Calculated properties

- CaF2 (#26): PBE0@PBE calculated band gap Eg 9.57 eV; vs experiment: CaF2 (Fm-3m): band gap 12.0 eV
- CNbW (#160): optB88-vdW calculated band gap Eg 0.00 eV
- Al7GaN4P4 (Pm), +3% shear strain between [010] and [001]: GGA-PBEsol calculated band gap Eg 0.00 eV
- ZrNbGe4 (F222): GGA-PBEsol calculated band gap Eg 0.00 eV